Simulation summary

Rb2PdH4 in No. 136 by HSE06 hybrid DFT => cell length a 5.891 Å, c-axis length 8.674 Å; vs lab value: a = 5.827, c = 8.495 Å
CdSnGe2O7 in No. 74 by HSE06 hybrid DFT => cell length a 6.653 Å, b lattice parameter 7.021 Å, c-axis length 9.897 Å
cubic indium germanate, Si-for-In substitution, 1/8 substitution by r2SCAN meta-GGA => cell length a 9.743 Å, ⟨d_NN⟩ (dopant site, 2-fold coordination) 1.730 Å, volumetric strain based on volume per atom 0.149 %
delafossite CuAlO2 in R-3m, Zr substituting for Cu, 1 in 16 by r2SCAN meta-GGA => cell length a 2.849 Å, c-axis length 17.14 Å, ⟨d_NN⟩ (dopant site, 2-fold coordination) 2.048 Å, volumetric strain based on volume per atom 1.398 %